{"formula": "α-Ti", "sg": "P63/mmc", "xc": "DFT (LDA)", "volume [Å³ per atom]": 16.1, "measured": "volume 17.66 Å³/atom (diffraction)"}
{"formula": "Ni₂CuIn", "sg": "F-43m, no. 216", "xc": "DFT-r2SCAN", "energy of formation [eV per atom]": 0.00}
{"formula": "Ni₉Pt₂Pd", "sg": "P4/mmm, no. 123", "xc": "SevenNet-l3i5 (machine-learned potential)", "elastic constant C44 [GPa]": 92.33}
{"formula": "TaW₂MoSe₈", "sg": "Pmm2, no. 25", "case": "+1% (010) biaxial strain", "xc": "GFN1-xTB (tight binding)", "density of states within about 0.4 eV of the Fermi level [states/eV per atom]": 0.285, "energy relative to the unstrained cell [meV/atom]": 2.136, "mean in-plane stress, positive in tension [GPa]": 1.784}
{"formula": "AuCuSnBi", "sg": "P2/m, no. 10", "xc": "DFT-PBE", "density of states within about 0.2 eV of the Fermi level [states/eV per atom]": 0.406}
{"formula": "SnSbF", "sg": "P-6m2, no. 187", "case": "under 2 GPa pressure", "xc": "PBE+D3(BJ)", "change in volume [%]": -2.755}
{"formula": "Fe₉PtPd₂", "sg": "P4/mmm, no. 123", "xc": "rev-vdW-DF2", "net moment [μB per atom]": 2.08}
{"formula": "Sr2Ag5Cd5", "sg": "P-6m2", "xc": "SevenNet-l3i5 (machine-learned potential)", "remark": "without LO-TO splitting", "top optical phonon [cm⁻¹]": 179}
{"formula": "ordered Mg₀.₅Zn₀.₅O", "sg": "P3m1, no. 156", "case": "P3m1 ordering, 50% unlike pairs", "xc": "DFT-PBEsol", "remark": "doubtful: it includes the strain energy of another functional's geometry", "energy relative to the P3m1 order with 33% unlike pairs [meV/atom]": -3.217}
{"formula": "ordered WS₁.₅Te₀.₅", "sg": "P3m1, no. 156", "case": "-3.6% [1-100] uniaxial strain", "xc": "DFT-HSE06", "theoretical band gap [eV]": 1.06}
{"formula": "LiBi", "sg": "P4/mmm", "case": "at 4 GPa", "xc": "DFT-PBEsol", "lowest optical phonon at the zone centre (negative if imaginary) [cm⁻¹]": 230.2}
{"formula": "Li2MnNbO4", "sg": "Imma", "case": "+1.5% biaxial strain in the (010) plane, other dimensions held", "xc": "DFT-PBE", "mean distance to the nearest neighbour [Å]": 2.097, "shortest distance from O to its first shell of neighbours [Å]": 2.015, "longest distance from O to its first shell of neighbours [Å]": 2.295}
{"formula": "Hf₂TiVO₈", "sg": "P-42m, no. 111", "xc": "MACE-MPA-0 (machine-learned potential)", "volume [Å³ per atom]": 10.6}
{"formula": "Hg2CoNb2O8", "sg": "C2/c", "xc": "PBE+U", "net moment [μB per atom]": 0.23}
{"formula": "KEuPd₅Cu₅", "sg": "Cmm2, no. 35", "xc": "RPBE+U", "remark": "doubtful", "density of states within about 0.4 eV of the Fermi level [states/eV per atom]": 0.419, "spin polarisation near the Fermi level [%]": 12.40}
{"formula": "ZnAl₂O₄ spinel", "case": "+3% equibiaxial strain in (001), other strain components zero", "xc": "HSE06@PBE", "theoretical band gap [eV]": 5.16}
{"formula": "ordered Sb₂S₁.₅Te₁.₅", "case": "freestanding sheet", "xc": "DFT-PBE", "remark": "doubtful", "electron affinity [eV]": 5.02}
{"formula": "RhCo", "sg": "P-6m2, no. 187", "case": "+1% (0001) biaxial strain", "xc": "PET-OMat-S (machine-learned potential)", "remark": "without LO-TO splitting", "top optical phonon [cm⁻¹]": 254}
{"formula": "MgSnS₂", "sg": "P4mm, no. 99", "case": "under 1 GPa pressure", "xc": "rev-vdW-DF2", "theoretical smallest direct gap [eV]": 1.053}
{"formula": "AgCuCl₂", "sg": "P3m1, no. 156", "xc": "DFT-HSE06", "theoretical band gap [eV]": 2.05}
{"formula": "Cs₂KAlI₆", "sg": "Fm-3m, no. 225", "xc": "CHGNet 0.3.0 (machine-learned potential)", "volume [Å³ per atom]": 47.0}
{"formula": "ZrSnSe₄", "sg": "P2/m, no. 10", "xc": "PBE+D3(BJ)", "mean distance from the Sn site to its 6 nearest neighbours [Å]": 2.740}
{"formula": "Y₂CdSe₄", "sg": "Fd-3m, no. 227", "case": "under 1 GPa pressure", "xc": "DFT (LDA)", "lattice constant a [Å]": 11.42, "density [g/cm³]": 5.403, "mean distance to the nearest neighbour [Å]": 2.645, "shortest distance from Y to its first shell of neighbours [Å]": 2.792, "longest distance from Y to its first shell of neighbours [Å]": 2.792, "change in volume [%]": -1.468, "measured": "Y2CdSe4 (spinel, Fd-3m) at ambient pressure: a = 11.65 Å"}
{"formula": "AlGaNSb", "sg": "Pc", "xc": "DFT-PBE", "density of states within about 0.4 eV of the Fermi level [states/eV per atom]": 0.126}